Computed values

Zn₂Ca₃Sr₂ in C2/m / PET-MAD-S 1.6 (machine-learned potential) (remark: without LO-TO splitting) / highest-frequency Γ mode without LO–TO splitting 155 1/cm
nickel molybdate (NiMoO₄) in Cmcm, (110) facet, 4.7 Å thin film / HSE06 / theoretical band-gap energy 3.30 eV [experiment: bulk NiMoO4 (C2/m): band gap 2.2 eV]
In₂YKI₆ in R3, V_In× center (site 2 of 2), relative to the pure elements, supercell of 30 atoms / SevenNet-0 (machine-learned potential) / defect formation enthalpy ΔH_f 0.14 eV
Hf₂NaN₃ in P3̄m1, Ag_Na center, 1-in-4 replacement / LDA / substitution energy E_sub 2.41 eV
Nb2VS6 in P-31m / r²SCAN+D3(BJ) / magnetization M 0.25 μB/atom
Sn₃Nb₂S₇Se₃ in Cm, ultrathin sheet, 2-layer / HSE06+D3(BJ) (remark: doubtful: this k-mesh is coarse for a metal) / E_vac − E_CBM 5.44 eV
Fr₂PoCl₄Br₂ in I4/mmm, V_Po× center, simulation box of 36 atoms / B1WC (remark: doubtful: the cell's symmetry or starting geometry may have kept it from a lower structure) / theoretical width of the largest electronic gap close to E_F 1.589 eV / total spin moment m_s of the cell 2 μB / largest local magnetic moment (spin contribution) 0.309 μB
LiO in P-6m2, (11-20) surface, 9.3 Å film / HSE06 / ionization energy 4.87 eV
AgNiO2, (100) film, about 10 Å thick (on the ordered crystal's own axes), with S for the outermost O / HSE06 (remark: doubtful) / theoretical band-gap energy 1.13 eV
Cu₆PdPt₅ in P2/m, (001) facet, 19.5 Å thin film / LDA / work function φ 5.71 eV
HgZn2SeTe2 in P3m1, Al substituting for Zn (site 2 of 4), 1 in 12 / HSE06 / theoretical width of the largest electronic gap close to E_F 0.494 eV / theoretical HOMO-LUMO gap 0.000 eV
SnCs₂Cl₃Br in I4mm, Ga_Sn center, 1-in-5 replacement / HSE06 / total spin moment m_s of the cell 1 μB / largest local magnetic moment (spin contribution) 0.368 μB
Zn₂RuHf₃ in P4/mmm, (110) facet, 9.1 Å thin film / HSE06 / density of states within about 0.2 eV of the Fermi energy 0.600 states/eV per atom
CoCrHf in Amm2, Fe_Co center (next to 2 Co, 4 Cr and 6 Hf), 1-in-12 replacement / HSE06 / density of states within about 0.4 eV of the Fermi energy 0.581 states/eV per atom
epsilon-InSe in P-6m2, Bi substituting for Se (site 1 of 2), 1 in 16 / r²SCAN+D3(BJ) / theoretical width of the largest electronic gap close to E_F 0.542 eV / theoretical HOMO-LUMO gap 0.000 eV [experiment: undoped InSe (P-6m2): band gap 1.31 eV (4 K, near-band-edge photoluminescence peak)]
Sn₇Pd₄Sr₃ in P1̄, V_Sn× center (5-fold site), relative to the pure elements, supercell of 28 atoms / HSE06 (remark: doubtful: it includes the strain energy of another functional's geometry) / defect formation enthalpy ΔH_f 1.35 eV